ordered CdS0.5Se0.5 (space group P-4m2), +1% uniaxial strain parallel to [001] | GLLB-SC | hole mass (harmonic mean over directions): 0.318 m_e
zinc blende boron monophosphide (space group F-43m), -1% uniaxial strain parallel to [111] | DFT (LDA) | computed smallest direct gap: 3.306 eV [measured: BP (F-43m): smallest direct gap 4.25 eV (film, photo- and electroreflectance)]
LiAsCl6 (space group R-3) | DFT (LDA) | hole mass (harmonic mean over directions): 0.674 m_e
zinc blende gallium(III) antimonide (space group F-43m), under 3 GPa pressure | MS2 | computed band gap: 0.70 eV [measured: GaSb (zincblende, F-43m) at ambient pressure: band gap 0.75 eV (300 K)]
ZrSiC2 (space group R3m), +1.5% uniaxial strain along [0001] | mBJ | hole mass (harmonic mean over directions): 0.731 m_e
kotulskite (palladium monotelluride), +1.5% isotropic strain within the (0001) plane | DFT-PBEsol | resistivity at 300 K: 21.7 μΩ cm [measured: unstrained PdTe (NiAs-type hexagonal, P63/mmc): resistivity 61.7 μΩ cm (single crystal, 300 K, four-probe resistivity)]
lanthanum aluminum germanide (space group I41md), +2.4% isotropic strain within the (001) plane | DFT-PBEsol | lattice constant a: 4.413 Å | lattice constant c: 14.53 Å | density: 5.598 g/cm³ | mean distance to the nearest neighbour: 2.719 Å | shortest distance from Al to its first shell of neighbours: 2.452 Å | longest distance from Al to its first shell of neighbours: 2.503 Å [measured: unstrained LaAlGe (tetragonal, ordered alpha-ThSi2 derivative, I41md): a = 4.339, c = 14.821 Å (single crystal, 300 K, powder XRD)]
ordered Mg0.5Zn0.5O (space group P4/mmm), +1.2% isotropic strain within the (001) plane | rigid-ion Morse (force field) | volume: 9.4 Å³ per atom
Na2ClF (space group P4/mmm) | DFT-PBEsol | volume: 18.1 Å³ per atom
HgZnS2 (space group P3m1) | DFT-r2SCAN | hole mass (harmonic mean over directions): 0.310 m_e
LuRu (space group Pm-3m) | DFT (LDA) | density of states within about 0.2 eV of the Fermi level: 1.030 states/eV per atom | mean Fermi velocity: 4.925 10⁵ m/s
antifluorite dirhodium phosphide | DFT-PBEsol | density of states within about 0.2 eV of the Fermi level: 0.310 states/eV per atom | mean Fermi velocity: 8.758 10⁵ m/s | shear modulus (Hill average): 96.23 GPa | Young's modulus (Hill average): 256.5 GPa | elastic constant C11: 526.5 GPa | elastic constant C12: 120.8 GPa
CdZnS2 (space group P-4m2), at 2 GPa | DFT-r2SCAN | mean electron effective mass: 0.17 electron masses
D022 TiAl3 (space group I4/mmm), +0.75% biaxial strain in the (001) plane | DFT-PBEsol | lowest optical phonon at the zone centre (negative if imaginary): 200.5 cm⁻¹ | resistivity from phonons at 300 K (in the basal plane): 10.54 μΩ cm | resistivity from phonons at 300 K (along c): 11.14 μΩ cm | electron-phonon coupling constant λ: 0.168 | electrons' mean free path at 300 K: 14.32 nm [measured: TiAl3 (I4/mmm): resistivity 20 μΩ cm (film, approximate value)]
In2AlPSb2 (space group I-4m2) | DFT-PBE | volume: 30.8 Å³ per atom
germanium carbide (space group R-3m), -1.2% uniaxial strain parallel to [0001] | GLLB-SC | mean electron effective mass: 0.32 electron masses
macedonite (lead(II) titanate) | DFT-PBEsol (remark: doubtful) | Young's modulus (Hill average): 117.7 GPa | Poisson's ratio (Hill average): 0.258 | longitudinal speed of sound in a polycrystal: 4.236 km/s [measured: Young's modulus 81 GPa (298 K), Poisson's ratio 0.2 (perovskite, ceramic, approximate)]
wurtzite zinc monoxide, under 6 GPa pressure | DFT-PBEsol | volume: 11.4 Å³ per atom [measured: ZnO (P63mc) at ambient pressure: volume 11.90 Å³/atom (298 K, diffraction)]
2H-stannic sulfide (space group P-3m1), -1% isotropic strain within the (0001) plane | PBE+D3(BJ) | lowest optical phonon at the zone centre (negative if imaginary): 205.6 cm⁻¹
ZrSc3Ru4 (space group Im-3m) | PET-OMAD-S (machine-learned potential) | volume: 16.0 Å³ per atom
yttrium hypocarbide (space group R-3m), under 3 GPa pressure | DFT-PBEsol (remark: doubtful) | resistivity times mean free path, ρλ (along c): 26.23 10⁻¹⁶ Ω m²
β-MoB (space group Cmcm) | DFT-r2SCAN (remark: without LO-TO splitting) | highest zone-center phonon frequency: 696 cm⁻¹
zircon-type lutetium orthoarsenate | PET-OMAD-S (machine-learned potential) | shear modulus (Hill average): 55.26 GPa | Young's modulus (Hill average): 143.4 GPa | elastic constant C11: 187.6 GPa | elastic constant C12: 54.03 GPa | elastic constant C13: 76.49 GPa | elastic constant C33: 311.9 GPa
ordered Ta0.25Nb0.75 (space group Fm-3m) | DFT-PBEsol | computed band gap: 0.00 eV